Calculations on an atomically thin sheet of GaAl2In3Se6 (uniaxial strain εxx = +2.25%, x ∥ shortest lattice vector) with r²SCAN (remark: doubtful) yield an E_vac − E_VBM of 6.42 eV.
Calculations on ordered Sn0.2Si0.1Ge0.7C (C2, no. 5) (shear strain of +2.25% between the [100] and [001] directions) with GFN1-xTB (tight binding) yield a mh* (harmonic average over directions) of 0.724 m₀, an elastic strain energy of 2.678 meV per atom and a shear stress τ of 3.070 GPa.
Calculations on LiNa3O2 (R-3m) with DFT-LDA yield a volume per atom of 17.2 Å³ per atom.
With PBE+D3(BJ), we obtain for beta-GaTe a lowest optical phonon frequency at Γ (imaginary shown as negative) of 19.17 cm-1.
Calculations on diamond cubic Si (Fd-3m, no. 227) with HSE yield a calculated band gap of 1.28 eV. Experimentally, it has a band gap of 1.12 eV (adamantine, 300 K).
Calculations on BiRbO2 (R-3m, no. 166) with MACE-MPA-0 (machine-learned potential) yield a lowest optical phonon frequency at Γ (imaginary shown as negative) of -80.91 cm-1.
Calculations on LiCaGaAs2 (P3m1) (-1.2% biaxial strain in the (0001) plane) with r²SCAN0 yield a calculated band gap of 1.29 eV.
Calculations on In2GaYN4 (Pm) with TASK yield a conduction-band effective mass of 0.17 m₀.
Calculations on BiCo5O12 (C2/m, no. 12) with DFT-LDA yield a net magnetic moment μ of 0.17 Bohr magnetons per atom.
Calculations on Pd2PtFe (Fm-3m, no. 225) with GGA-PBE yield a net magnetic moment μ of 0.99 Bohr magnetons per atom.
With DFT-LDA, we obtain for ordered Sn0.25Ge0.75Se (Pm, no. 6) a formation energy from the elements of -0.27 eV/atom.
With r²SCAN, we obtain for NaBiS2 (R-3m) a lowest optical phonon frequency at Γ (imaginary shown as negative) of 78.47 cm-1.
Calculations on AgIrCo2 (Pmm2, no. 25) with optB88-vdW (remark: doubtful: it includes the strain energy of another functional's geometry) yield a formation energy from the elements of 0.38 eV/atom.
Calculations on AuLi3 (Fm-3m, no. 225) with GGA-PBEsol yield a density of states within about 0.2 eV of the Fermi energy of 0.332 states/eV per atom and an average Fermi velocity of 7.100 10⁵ m/s.
With rSCAN, we obtain for W (Im-3m) an average Fermi velocity of 8.530 10⁵ m/s.
With HSE, we obtain for Li2O (Pn-3m, no. 224) a calculated band gap of 4.20 eV. When Li2O (Fm-3m) is measured, the band gap is 8.0 eV.
With rigid-ion Morse (force field), we obtain for high-temperature clinoenstatite (MgSiO3) (C2/c) (+1% uniaxial strain along [010]) an elastic strain energy of 0.291 meV per atom and a uniaxial stress σ (positive in tension) of 0.876 GPa.
With rVV10, we obtain for ReWS2Te2 (P3m1, no. 156) a crystallographic density Dx of 8.590 g/cm3, a mean NN distance of 2.548 Å, a cell length a of 3.372 Å, a unit-cell parameter c of 13.53 Å and an average distance from the Re site to its 6 nearest neighbors of 2.608 Å.
Calculations on InGaAsSb (Pmm2) (+1.5% biaxial strain in the (010) plane) with PBEsol+D3(BJ) yield an elastic strain energy of 3.935 meV per atom and an average of the two in-plane principal stresses (tension taken as positive) of 1.639 GPa.
Calculations on BeMgSe2 (P63mc, no. 186) with GGA-PBE (remark: without LO-TO splitting) yield a highest Γ-point phonon frequency of 534 cm-1.
Calculations on VGaCs4As4 (I222, no. 23) with PET-OMat-S (machine-learned potential) yield a formation energy from the elements of -0.49 eV/atom.
With PET-MAD-S 1.6 (machine-learned potential), we obtain for MoC2 (P6222) (remark: without LO-TO splitting) a highest Γ-point phonon frequency of 724 cm-1.
Calculations on CHf2O6 (C2) with GGA-PBEsol yield a conduction-band effective mass of 1.59 m₀.
With GGA-PBEsol, we obtain for Y2Sc3N5 (I4/mmm, no. 139) (remark: doubtful: it includes the strain energy of another functional's geometry) a formation energy from the elements of -1.94 eV/atom.
Calculations on GaN (P-6m2, no. 187) with r²SCAN+D4 yield a formation energy from the elements of 0.29 eV/atom. Experiment gives GaN (P63mc) a formation enthalpy of -100 kJ/mol.
Calculations on a sheet of Pb3GeSe4 with GGA-PBEsol (remark: doubtful) yield an E_vac − E_VBM of 3.89 eV.
Calculations on NiFe (R-3m) (+1.6% biaxial strain in the (0001) plane) with MACE-MPA-0 (machine-learned potential) yield a volume per atom of 11.7 Å³ per atom. Experiment gives unstrained NiFe (P4/mmm) a volume of 11.49 Å³/atom (diffraction).
Calculations on layered hexagonal AlN (P63/mmc) with HSE06+D3(BJ) yield a calculated band gap of 4.72 eV. In the lab, AlN (wurtzite, P63mc) shows a band gap of 6.2 eV (298 K).
Calculations on MgGeO3 (I4/mcm, no. 140) with HSE06@PBE yield a calculated direct band gap of 3.744 eV. Experiment gives MgGeO3 (Pbca) an optical gap of 5.68 eV (polycrystal, 295 K, diffuse reflectance).
With GGA-PBEsol, we obtain for beta-GeTe a volume per atom of 25.6 Å³ per atom. Experiment gives it a volume of 26.81 Å³/atom (diffraction).
Calculations on NiHgO2 (R-3m, no. 166) with GGA-PBEsol (remark: doubtful) yield a density of states within about 0.4 eV of the Fermi energy of 0.433 states/eV per atom.
Calculations on ordered In0.4Ga0.4Al0.2As (R3m, no. 160) with GFN1-xTB (tight binding) yield a volume per atom of 24.5 Å³ per atom.